{"formula": "YScV2O8", "sg": "I-4", "xc": "evGW@r2SCAN", "calculated bandgap [eV]": 5.27}
{"formula": "α-quartz GeO2", "sg": "P3121", "case": "-3% biaxial strain in the (0001) plane", "xc": "HSE06 hybrid DFT", "calculated bandgap [eV]": 5.52, "experimental value": "unstrained GeO2 (hexagonal, quartz type, P3121): band gap 6.6 eV"}
{"formula": "Hf2NiGa3", "sg": "R-3m", "xc": "optPBE-vdW", "calculated bandgap [eV]": 0.00}
{"formula": "MgVI4", "sg": "R-3m", "case": "+2.4% strain applied along the [11-20] axis", "xc": "r2SCAN+rVV10", "calculated bandgap [eV]": 2.08}
{"formula": "Zr3SSe5", "sg": "P3m1", "xc": "rVV10", "calculated bandgap [eV]": 0.34}
{"formula": "Hf4PdAl", "sg": "I422", "xc": "HSE06 hybrid DFT", "calculated bandgap [eV]": 0.00}
{"formula": "ordered Sn0.25Ge0.625Si0.125", "sg": "R3m", "xc": "HSE06 hybrid DFT", "calculated bandgap [eV]": 0.00}
{"formula": "MnSn", "sg": "P6/mmm", "xc": "r2SCAN meta-GGA", "calculated bandgap [eV]": 0.00}
{"formula": "MgCd3O4", "sg": "Pmmm", "xc": "HSE06 hybrid DFT", "calculated bandgap [eV]": 1.29}
{"formula": "wurtzite-derived Mg2PN3", "xc": "HSE06 hybrid DFT", "calculated bandgap [eV]": 5.12, "experimental value": "band gap 5.3 eV (powder, N K-edge X-ray emission and absorption spectroscopy)"}
{"formula": "AtBr3", "sg": "Cmc21", "case": "cell parameters taken from AtCl3", "xc": "rev-vdW-DF2", "calculated bandgap [eV]": 0.58}
{"formula": "WCuPtNi", "sg": "I-4m2", "xc": "HSE06 hybrid DFT", "calculated bandgap [eV]": 0.00}
{"formula": "Ge3SSe5", "sg": "P3m1", "case": "on the lattice of Sn3SSe5", "xc": "DFT-LDA", "calculated bandgap [eV]": 0.00}
{"formula": "ScZrRuZn", "sg": "F-43m", "xc": "HSE06 hybrid DFT", "calculated bandgap [eV]": 0.00}
{"formula": "Ba3Ti2S7", "sg": "I4/mmm", "case": "at a pressure of 0.5 GPa", "xc": "HISS", "remark": "doubtful", "calculated bandgap [eV]": 0.94}
{"formula": "Si3Ge11", "sg": "R3m", "xc": "HSE06 hybrid DFT", "calculated bandgap [eV]": 0.98}
{"formula": "BaMnWO6", "sg": "P312", "case": "+2% strain applied along the [11-20] axis", "xc": "GW (G₀W₀@r2SCAN)", "calculated bandgap [eV]": 3.60}
{"formula": "NaAcPb2Se4", "sg": "I4/mmm", "xc": "TASK", "calculated bandgap [eV]": 1.88}
{"formula": "M'-yttrium tantalate", "xc": "TASK", "calculated bandgap [eV]": 5.28, "experimental value": "optical gap 5.1 eV (at an unstated temperature, from absorption and luminescence, on a powder)"}
{"formula": "titanite-type CaGe2O5", "sg": "C2/c", "case": "-3% uniaxial strain along [010]", "xc": "HSE06 hybrid DFT", "calculated bandgap [eV]": 4.79}
{"formula": "ordered Ca3Si0.5Ge0.5O", "sg": "Imm2", "case": "at a pressure of 2 GPa", "xc": "HSE06 hybrid DFT", "calculated bandgap [eV]": 0.54, "experimental value": "Ca3Si0.5Ge0.5O (alloy, Pnma) at ambient pressure: band gap 0.84 eV (diffuse reflectance)"}
{"formula": "NaCuAl2Se4", "sg": "I-4", "xc": "HSE06 hybrid DFT", "calculated bandgap [eV]": 2.68}
{"formula": "Y4Cu2LiAgC2", "sg": "I4/mmm", "xc": "DFT-LDA", "calculated bandgap [eV]": 0.00}
{"formula": "LaHAt2", "sg": "P63/mmc", "xc": "DSH", "calculated bandgap [eV]": 4.18}